Simulation summary

According to HSE06@PBE, SnF$_{2}$ in Fm-3m, No. 225 has a calculated E$_{g}$ of 4.33 eV.
According to HSE06@PBE, PbMgSe$_{2}$ (11-20) in R-3m, No. 166 (8.1 Å thick film) has a calculated E$_{g}$ of 2.38 eV.
Measurements on bulk GaP0.8As0.2 (alloy, F-43m) find a band gap of 2.06 eV (polycrystal, indirect, photovoltaic and luminescence). According to HSE06@PBE, Ga$_{5}$P$_{4}$As (010) in Cm, No. 8 (7.8 Å thick film) has a calculated E$_{g}$ of 1.87 eV.
According to LDA, In$_{2}$Te$_{2}$S (010) in Cm, No. 8 (8.5 Å thick film) has a calculated E$_{g}$ of 1.15 eV.
At the PBE level, Co$_{4}$HfZrGe$_{4}$ in Cmmm, No. 65 shows a calculated E$_{g}$ of 0.00 eV.
According to r2SCAN+rVV10, a 2D sheet of YCl in R-3m, No. 166 (layer count 2) has a calculated E$_{g}$ of 0.00 eV.
According to optB88-vdW, Cu$_{2}$SnBi (11-20) in P-6m2, No. 187 (4.2 Å thick film) has a calculated E$_{g}$ of 0.00 eV.
At the r²SCAN level, LiAg3 in Pm-3m shows a calculated E$_{g}$ of 0.00 eV.
At the PBE level, K$_{2}$PtF$_{6}$ (10-10) in P-3m1, No. 164 (20.4 Å thick film) shows a calculated E$_{g}$ of 2.46 eV.
According to LDA, Sc$_{2}$AlN$_{3}$ (001) in Immm, No. 71 (9.2 Å thick film) has a calculated E$_{g}$ of 0.85 eV.
According to LDA, Mg$_{4}$Se$_{3}$Te (010) in Cm, No. 8 (4.3 Å thick film) has a calculated E$_{g}$ of 3.10 eV.
According to HSE06@PBE, the (010) surface of SnGeO4 in Cmmm (6.6 Å film) has a calculated E$_{g}$ of 2.87 eV.
At the PBEsol level, orthorhombic CsPbBr$_{3}$ shows a calculated E$_{g}$ of 2.76 eV.
According to PBE+D3(BJ), the (11-20) surface of KCaCO3F in P-6m2 (5.1 Å film) has a calculated E$_{g}$ of 4.41 eV.
According to optB86b-vdW, BeZnO$_{2}$ (11-20) in P3m1, No. 156 (8.9 Å thick film) has a calculated E$_{g}$ of 2.38 eV.
In the lab, bulk InN (P63mc) shows a band gap of 0.7 eV (300 K, direct). At the revPBE+D3(BJ) level, rock-salt InN (110) (6.6 Å thick film) shows a calculated E$_{g}$ of 0.00 eV.
At the PBE0@PBE level, a 2D sheet of InGaSSe in R3m, No. 160 (layer count 2) shows a calculated E$_{g}$ of 2.57 eV.
According to LDA, a 2D sheet of 3R-MoS$_{2}$ in R3m, No. 160 (thickness 1 layer) has a calculated E$_{g}$ of 1.81 eV.
At the r²SCAN level, PtPd$_{3}$Si$_{2}$Ge$_{2}$ in Cmc2$_{1}$, No. 36 shows a calculated E$_{g}$ of 0.00 eV.
At the HSE06@PBE level, YAl$_{3}$N$_{4}$ (010) in Cm, No. 8 (8.2 Å thick film) shows a calculated E$_{g}$ of 2.99 eV.
In the lab, bulk CaMoO4 (I41/a) shows a band gap of 4.76 eV (single crystal, optical absorption edge). At the r²SCAN level, the (001) surface of CaMoO4 in I41/a (11.1 Å film) shows a calculated E$_{g}$ of 3.74 eV.
According to PBE0@PBE, a 2D sheet of Bi$_{2}$S$_{3}$ has a calculated E$_{g}$ of 2.33 eV.
Experimentally, bulk Ag2F (P-3m1) has a band gap of 0 eV (a metal, no gap). At the PBEsol level, the (10-10) surface of silver subfluoride (Ag2F) in P-3m1 (10.2 Å film) shows a calculated E$_{g}$ of 0.00 eV.
According to PBE, Rb5H4Cl in I4/mmm has a calculated E$_{g}$ of 2.85 eV.